First-principles data

- Al2InNAs2 (Imm2), ε_biax = -2.25% in the (100) plane: SOGGA mean atomic volume 19 Å³ per atom
- Al2FeMn (P4/mmm), ε_biax = -1% in the (100) plane: r2SCAN mean atomic volume 14 Å³ per atom
- 3R-WS2, P = 6 GPa: LDA mean atomic volume 16 Å³ per atom [expt.: WS2 (R3m) at ambient pressure: volume 17.74 Å³/atom (diffraction)]
- AuNbTi (P4/nmm), +0.8% uniaxial deformation along [100]: r2SCAN+rVV10 mean atomic volume 17 Å³ per atom
- Ga2AlPAs2 (I-4m2), at 1 GPa: PBEsol mean atomic volume 22 Å³ per atom
- In3NiLa4 (Pmm2): HSE06 mean atomic volume 30 Å³ per atom
- AgZrHfMg (P4mm): LDA mean atomic volume 20 Å³ per atom
- Ni2PdWGe2 (P4mm): HSE06 mean atomic volume 13 Å³ per atom
- CuSrSeF (P4/nmm), +1% uniaxial deformation along [110]: HSE06 mean atomic volume 18 Å³ per atom [expt.: unstrained CuSrSeF (P4/nmm): volume 18.25 Å³/atom (diffraction)]
- CsCl-type LiPd (Pm-3m): PBEsol mean atomic volume 13 Å³ per atom [expt.: volume 13.19 Å³/atom (diffraction)]
- ordered Sn0.5Ge0.5S0.25Te0.25Se0.5 (Pm): LDA mean atomic volume 24 Å³ per atom
- InCu3 (Pm-3m): LDA mean atomic volume 13 Å³ per atom
- BClBrI (P2_1/m): SCAN+rVV10 mean atomic volume 32 Å³ per atom
- L12 PdNi3: PBEsol mean atomic volume 12 Å³ per atom
- Ge2Sn4SiC (Amm2), +1.6% uniaxial strain along [100]: HISS mean atomic volume 25 Å³ per atom
- Au3Co (P4/mmm): PBEsol (remark: not the ground state) mean atomic volume 15 Å³ per atom